- VCu2 [Immm]: r²SCAN V/N 12.0 Å3/atom
- CoFe₇ [Fm3̄m]: r²SCAN V/N 11.9 Å3/atom
- HgSnBi₂ [Pm3̄m]: GGA-PBEsol V/N 27.6 Å3/atom
- Zr₄Ir₄FeCoNi₂Al₄ [I4̄2m], (001) plane strained biaxially by +1.5%: SevenNet-l3i5 (machine-learned potential) V/N 15.3 Å3/atom
- CoFe₃PdNi₃ [Imm2]: GGA-PBEsol V/N 11.4 Å3/atom
- MnCo₂Ni [P4/mmm]: PET-OMat-S (machine-learned potential) V/N 11.1 Å3/atom
- Al4Zr2C5 [R-3m], +1.5% uniaxial strain along [1-100]: r²SCAN V/N 12.1 Å3/atom; vs measured: unstrained Al4Zr2C5 (R3m): volume 11.86 Å³/atom (diffraction)
- Cd2AlNS2 [Cmc21]: r²SCAN V/N 19.2 Å3/atom